Computed values

According to HSE06, Na2Se3Th (space group C2/m, No. 12) has a theoretical least direct gap of 3.20 eV and a theoretical band gap with spin-orbit coupling of 3.11 eV.

According to HSE06, Ba2MgO6Te (space group Fm-3m, No. 225) has a theoretical least direct gap of 3.99 eV.

At the HSE06 level, BiGeTe3 (space group R-3, No. 148) shows a theoretical least direct gap of 1.04 eV and a theoretical band gap with spin-orbit coupling of 0.37 eV.

As measured, Ag2CdGeS4 (orthorhombic, Pna2_1, Pna21) has a band gap of 2.32 eV. According to HSE06, Ag2CdGeS4 (space group Pmn2_1, No. 31) has a theoretical least direct gap of 1.79 eV.

According to r²SCANh, Hf3LaN5 (space group Cmcm, No. 63) has a theoretical least direct gap of 1.27 eV, a theoretical band gap with spin-orbit coupling of 1.01 eV, a density of 10.46 g/cm³ and an energy above competing phases of -54 meV/atom.

At the HSE06 level, Br2FLa (space group Pnma, No. 62) shows a theoretical least direct gap of 4.86 eV and a theoretical band gap with spin-orbit coupling of 4.72 eV.

According to HSE06, FeGeLiO4 (space group Imma, No. 74) has a theoretical least direct gap of 3.50 eV, a density of 4.67 g/cm³ and an energy above competing phases of 22 meV/atom.

As measured, Na2MoO4 (Fd-3m) has an optical gap of 4.57 eV (absorption edge from [F(R)hv]^2 plot, UV-Vis diffuse reflectance). As measured, Na2MoO4 (cubic, H1_1 type, Fd-3m) has a density of 3.6 g/cm³. At the HSE06 level, Na2MoO4 (space group Fddd) shows a theoretical least direct gap of 5.86 eV, a theoretical band gap with spin-orbit coupling of 5.83 eV, a density of 3.18 g/cm³ and an energy above competing phases of 19 meV/atom.

According to HSE06, BeMgO4Zn2 (space group I-42m, No. 121) has a theoretical least direct gap of 3.97 eV, a density of 4.56 g/cm³ and an energy above competing phases of 79 meV/atom.

According to HSE06, spinel CdAl2O4 (space group Fd-3m) has a theoretical least direct gap of 4.49 eV and a theoretical band gap with spin-orbit coupling of 4.49 eV.

At the HSE06 level, B6Ba3F2O11 (space group P2_1, No. 4) shows a theoretical least direct gap of 7.17 eV.

When As2CaZn2 (P-3m1) is measured, the density is 5.06 g/cm³ (CaAl2Si2 type, X-ray density, X-ray diffraction). At the HSE06+D3 level, As2CaZn2 (space group P-3m1, No. 164) shows a theoretical least direct gap of 1.38 eV, a theoretical band gap with spin-orbit coupling of 1.17 eV, a density of 5.34 g/cm³ and an energy above competing phases of -103 meV/atom.

According to HSE06, H64HfSn15 (space group P1, No. 1) has a theoretical least direct gap of 4.71 eV and a theoretical band gap with spin-orbit coupling of 4.67 eV.

According to r²SCANh, AlBiI10O30Rb4 (space group C2, No. 5) has a theoretical least direct gap of 4.47 eV, a theoretical band gap with spin-orbit coupling of 4.18 eV, a density of 4.82 g/cm³ and an energy above competing phases of 26 meV/atom.

According to HSE06, Cd4BeTe5 (space group P3m1) has a theoretical least direct gap of 1.66 eV and a theoretical band gap with spin-orbit coupling of 1.35 eV.

According to HSE06, Ca6GaN5 (space group P63/mcm) has a theoretical least direct gap of 1.80 eV.

According to HSE06, As10Si7Sr (space group P1, No. 1) has a theoretical least direct gap of 1.50 eV and a theoretical band gap with spin-orbit coupling of 1.27 eV.

At the HSE06 level, Sr2Ca(BO3)2 (space group C2/c) shows a theoretical least direct gap of 6.32 eV, a theoretical band gap with spin-orbit coupling of 6.32 eV, a density of 3.84 g/cm³ and an energy above competing phases of 0 meV/atom.

At the HSE06 level, Ba12FeO28Ru3 (space group P1, No. 1) shows a theoretical least direct gap of 0.33 eV.

According to HSE06, cadmium metavanadate (CdV2O6) (space group Pnma, No. 62) has a theoretical least direct gap of 3.80 eV.

According to HSE06, Tl2PbBe2F8 (space group R-3m) has a theoretical least direct gap of 5.90 eV.

Measurements on CaSnO3 (Pnma) find a band gap of 4.4 eV (powder, diffuse reflectance). According to HSE06, perovskite calcium stannate has a theoretical least direct gap of 4.28 eV and a theoretical band gap with spin-orbit coupling of 4.18 eV.

According to r²SCAN, CdGa2N4Si (space group I-42m, No. 121) has a theoretical least direct gap of 2.35 eV.

According to HSE06, Be4CdTe5 (space group I-4m2, No. 119) has a theoretical least direct gap of 2.48 eV.

At the HSE06 level, B2Ba2ClO6Y (space group P2_1/m, No. 11) shows a theoretical least direct gap of 5.91 eV and a theoretical band gap with spin-orbit coupling of 5.81 eV.

According to HSE06, Zn2InSbO6 (space group R3) has a theoretical least direct gap of 3.09 eV and a theoretical band gap with spin-orbit coupling of 3.08 eV.

According to HSE06, triazidoheptazine (C6N16) (space group P6_3/m, No. 176) has a theoretical least direct gap of 3.62 eV.

In experiments on Zr3N4 (I-43d), the band gap is 1.6 eV (cubic Th3P4 type, direct; spectroscopy combined with theory, soft X-ray spectroscopy). At the HSE06 level, Th3P4-type zirconium(IV) nitride shows a theoretical least direct gap of 1.56 eV and a theoretical band gap with spin-orbit coupling of 1.53 eV.

According to HSE06, GePb4Te5 (space group R-3m, No. 166) has a theoretical least direct gap of 0.97 eV and a theoretical band gap with spin-orbit coupling of 0.14 eV.

According to r²SCAN+U, F5K2Mo (space group Pnma, No. 62) has a theoretical least direct gap of 4.55 eV.

Experimentally, Li2Ti6O13 (C2/m) has a band gap of 3.52 eV (powder). At the HSE06 level, Li2Ti6O13 (space group C2/m) shows a theoretical least direct gap of 4.63 eV.

According to HSE06, AlBeLa3S7 (space group P6_3, No. 173) has a theoretical least direct gap of 3.99 eV and a theoretical band gap with spin-orbit coupling of 3.78 eV.